Calculated properties

Q: What does HSE12s give for LuFeO3 (space group R-3c) (remark: doubtful)?
A: The calculated band gap Eg is 3.1 eV.
As measured, LuFeO3 (orthorhombic perovskite, Pnma) has an optical gap of 2.06 eV (powder, direct-transition Tauc fit, UV-vis absorbance).

Q: What does HSE06 give for Sc4AsSe3 (space group Cmmm, #65)?
A: The frequency of the lowest Γ-point optical mode (negative values denote imaginary frequencies) is 86.03 1/cm.

Task: estimate the HSE06 result for ZnCdSSe (space group P3m1, #156).
Answer: calculated Eg (direct) 2.234 eV
When Cd0.5Zn0.5S0.5Se0.5 (wurtzite, P63mc) is measured, the band gap is 2.45 eV (film, 300 K, optical transmission).

Task: estimate the HSE06 result for YPtZnAl2 (space group I4mm).
Answer: calculated band gap Eg 0.0 eV

Task: estimate the r²SCAN+D3(BJ) result for ScAg2BO4 (space group I-4, #82) (+3.6% shear strain between [100] and [001]).
Answer: calculated band gap Eg 1.3 eV

Q: What does DD-r²SCANH give for HfLaNaO4 (space group P4/nmm, #129) (on the lattice of NaLaTiO4)?
A: The calculated band gap Eg is 5.9 eV.

Task: estimate the PBEsol result for AlB2-type HfB2 (space group P6/mmm) (-1% uniaxial strain along [1-100]).
Answer: frequency of the lowest Γ-point optical mode (negative values denote imaginary frequencies) 448.0 1/cm

Q: What does GW (G₀W₀@PBE) give for half-Heusler CoTiSb (+2.4% biaxial strain in the (001) plane)?
A: The calculated Eg (direct) is 1.964 eV.

Task: estimate the HSE06+BSE result for ZnMg3O4 (space group R-3m, #166) (+1.6% uniaxial strain along [1-100], other dimensions held).
Answer: Eb^exc of the direct-exciton ground state 0.560 eV and index of refraction n at a wavelength of 589 nm accounting for electron-hole attraction 1.910

Task: estimate the rev-vdW-DF2 result for Ag3GeS4 (space group I-42m, #121).
Answer: formation enthalpy -0.2 eV per atom

Q: What does PBEsol give for RbCsSiH6 (space group F-43m, #216)?
A: The longitudinal wave speed cL in a polycrystal is 3.221 km s⁻¹, the polycrystalline transverse sound velocity is 1.785 km s⁻¹ and the elastic Debye temperature θD is 238.5 K.

Task: estimate the HSE06 result for GaInCu2Se2O2 (space group Fmm2, #42).
Answer: density of states N(E) averaged over approximately EF ± 0.2 eV 0.069 states/eV per atom

Task: estimate the MS1 result for Ni2ScCaAs2 (space group P-3m1, #164).
Answer: density of states N(E) averaged over approximately EF ± 0.2 eV 0.617 states/eV per atom

Task: estimate the LDA result for RuIrW2 (space group Cmmm, #65).
Answer: density of states N(E) averaged over approximately EF ± 0.2 eV 0.770 states/eV per atom

Task: estimate the r2SCAN result for Pt6AgSb (space group Fm-3m).
Answer: mass per unit volume 18.09 g/cm3, average nearest-neighbor distance ⟨dNN⟩ 2.832 Å, a-axis length 8.011 Å and average nearest-neighbor distance at the 12-coordinate Ag site 2.832 Å

Task: estimate the PET-MAD-S 1.6 (machine-learned potential) result for Ga2PSb (space group R3m, #160).
Answer: mean atomic volume 24 Å³/atom

Q: What does r2SCAN give for beta-PdBi2?
A: The density of states N(E) averaged over approximately EF ± 0.2 eV is 0.426 states/eV per atom, the average electron speed at the Fermi level is 8.379 10⁵ m/s, the arithmetic mean of the Voigt and Reuss shear moduli is 13.86 GPa, the modulus of elasticity (Hill average) is 38.34 GPa, the C11 is 89.87 GPa and the C12 is 55.62 GPa.

Task: estimate the MACE-MPA-0 (machine-learned potential) result for Rb2NaAuO (space group P4/mmm).
Answer: arithmetic mean of the Voigt and Reuss shear moduli 10.50 GPa, modulus of elasticity (Hill average) 26.54 GPa, C11 32.76 GPa, C12 6.01 GPa, C13 10.89 GPa and C33 54.38 GPa

Task: estimate the r2SCAN result for RbCsBr2 (space group P4/mmm, #123) (on the lattice of CsRbCl2).
Answer: average nearest-neighbor distance ⟨dNN⟩ 3.471 Å and average nearest-neighbor distance at the 14-coordinate Br site 3.731 Å

Q: What does r2SCAN give for Ga2ZnMgSr (space group I-4m2, #119) (+0.75% biaxial strain in the (110) plane)?
A: The mean atomic volume is 22 Å³/atom.

Task: estimate the optB88-vdW result for MoZrCN (space group P-6, #174) (remark: doubtful: it includes the strain energy of another functional's geometry).
Answer: formation enthalpy -0.6 eV per atom

Q: What does SG4 give for YLi2RbCl6 (space group R-3, #148) (at 4 GPa)?
A: The calculated Eg (direct) is 5.394 eV.

Task: estimate the r²SCAN+D3(BJ)-ATM result for K2TiRuO6 (space group Fm-3m).
Answer: mean atomic volume 12 Å³/atom

Task: estimate the r2SCAN result for In4Al3P6Bi (space group Cm, #8) (remark: without LO-TO splitting).
Answer: highest-frequency Γ mode without LO–TO splitting 430 1/cm

Q: What does PET-OMAD-S (machine-learned potential) give for Mg2CdS2Se (space group R3m, #160)?
A: The bulk modulus B is 53 GPa.

Q: What does GW (G₀W₀@r²SCAN) give for AlGa2InSb4 (space group P-42m, #111) (+1% biaxial strain in the (001) plane)?
A: The calculated Eg (direct) is 0.693 eV.

Q: What does rVV10 give for SeO2 (space group Pmc21) (+3% uniaxial strain along [010]) (remark: doubtful: it relaxed to a cell whose proportions differ from the given one's by over 8%)?
A: The strain energy per atom is 0.837 meV per atom and the uniaxial stress σ (positive in tension) is 0.641 GPa.

Q: What does PBEsol give for Mo2WTaC4 (space group P2/m, #10)?
A: The frequency of the lowest Γ-point optical mode (negative values denote imaginary frequencies) is -110.1 1/cm.

Q: What does PET-MAD-S 1.6 (machine-learned potential) give for delta-SnAu (space group P63/mmc, #194) (+1% uniaxial strain along [0001])?
A: The mean atomic volume is 23 Å³/atom.
In the lab, unstrained SnAu (P63/mmc) shows a volume of 22.35 Å³/atom (diffraction).

Q: What does evGW@r²SCAN give for AgRbSe (space group P63/mmc, #194)?
A: The calculated band gap Eg is 1.0 eV.

Q: What does MACE-MPA-0 (machine-learned potential) give for PtLa2Se (space group R-3m, #166) (remark: without LO-TO splitting)?
A: The highest-frequency Γ mode without LO–TO splitting is 118 1/cm.

Task: estimate the EAM (force field) result for Ni4PdCu3 (space group R-3m, #166).
Answer: elastic Debye temperature θD 377.1 K